DFT results

compound & symmetry & system & functional & V/N [Å^3/atom] & measured \\
\hline
ZrO & P4/nmm & - & PET-OMat-S (machine-learned potential) & 13.0 & ZrO (Fm-3m): volume = 12.33 Å³/atom (diffraction) \\
Sr$_3$AlO & Pm$\bar{3}$m, No. 221 & - & DFT (LDA) & 25.8 & - \\
SiSTe & P2$_1$/c, No. 14 & - & r2SCAN+D3(BJ) & 29.1 & - \\
CuS & F-43m & - & r2SCAN+rVV10 & 17.0 & CuS (P63/mmc): volume = 17.04 Å³/atom (diffraction) \\
WMoSi2 & P4mm & - & MS-B86bl & 14.0 & - \\
MnPdNi$_4$ & F$\bar{4}$3m, No. 216 & - & DFT (PBEsol) & 11.7 & - \\
Sn4PbSe5 & I4/m & at 8 GPa & hybrid DFT (HSE06) & 24.5 & - \\
Ca3SiO & Imma & -2% biaxial strain in the (001) plane & DFT (r2SCAN) & 20.1 & unstrained Ca3SiO (Pnma): volume = 20.98 Å³/atom (diffraction) \\